DFT results

Within HSE06, as a correction to r2SCAN+U+rVV10, a (110) slab of inverse trirutile Cr2WO6 is found to have a HSE06 ionisation potential (IP) of 7.96 eV and an EA (HSE06, most stable surface) of 5.15 eV.
Within DD-r2SCANH with spin-orbit coupling, ZnAlAsS in Pca21 is found to have an E_g^dir − E_g (DD-r2SCANH) of 0.00 eV.
Experiment gives TiS3 (P21/m) a volume of 18.12 Å³/atom (293 K, diffraction). Within r2SCAN+rVV10, TiS3 in P21/m is found to have an atomic volume of 18.6 Å3/atom.
chalcopyrite BeSiAs2 in I-42d was studied in HSEsol, where its net magnetic moment μ equals 0.00 μB/atom.
Mg15CrSi8O32 in C2/m was studied in r2SCAN0, where its atomic volume equals 9.2 Å3/atom.
Fe8Al in R-3 was studied in r2SCAN, where its largest site-resolved magnetic moment equals 2.76 μB, its J_s equals 2.21 T, its Fermi-level spin polarization magnitude equals 33 % and its energy by which FM order is favored over the best competing order equals 250 meV per magnetic atom.
Within r2SCAN+rVV10, AgCdAlTe3 in C2221 is found to have a shear modulus of elasticity of 16 GPa and a Young's modulus of elasticity of 42 GPa.
stannite silver zinc tin sulfide was studied in HSE06, where its atomic volume equals 23.2 Å3/atom.
Within r2SCAN+rVV10, Na2VO3 in C2/m is found to have a formation enthalpy of -2.33 eV atom⁻¹.
A (100) slab of Sc3ZrO in P4/mmm (slab: large) was studied in the study of adsorption in BEEF-vdW (on RPBE's structures), where its standard deviation of the hydrogen adsorption energy over the BEEF-vdW ensemble equals 0.12 eV.
Within r2SCAN+rVV10, V_Zn^× in CdZn3S4 in P-43m is found to have a M_tot(with vacancy) − M_tot(pristine) of 1.46 μB.
Within r2SCAN, PbSb2O6-type calcium metaantimonate in P-31m is found to have an incompressibility of 110 GPa.